{"formula": "GaAlP2", "sg": "P-4m2", "xc": "GFN1-xTB (tight binding)", "volume [Å³ per atom]": 21.9}
{"formula": "strontium pernitride", "sg": "I4/mmm", "xc": "DFT-LDA", "volume [Å³ per atom]": 14.3}
{"formula": "In2GaNAs2", "sg": "Imm2", "xc": "DFT (PBE)", "volume [Å³ per atom]": 22.4}
{"formula": "titanium mononitride", "sg": "I4/mmm", "xc": "DFT (PBE)", "volume [Å³ per atom]": 9.6, "experiment": "TiN (Fm-3m): volume = 9.49 Å³/atom (diffraction)"}
{"formula": "CuPt-ordered Ga2PAs", "sg": "R3m", "xc": "DFT (PBE)", "volume [Å³ per atom]": 22.6}
{"formula": "Si2CGe", "sg": "Pmn21", "xc": "PET-OMat-S (machine-learned potential)", "volume [Å³ per atom]": 15.1}
{"formula": "MgZnF4", "sg": "P-421m", "xc": "PET-MAD-S 1.6 (machine-learned potential)", "volume [Å³ per atom]": 11.2}
{"formula": "Ta3MoCo2", "sg": "Fmm2", "xc": "EAM (force field)", "volume [Å³ per atom]": 15.2}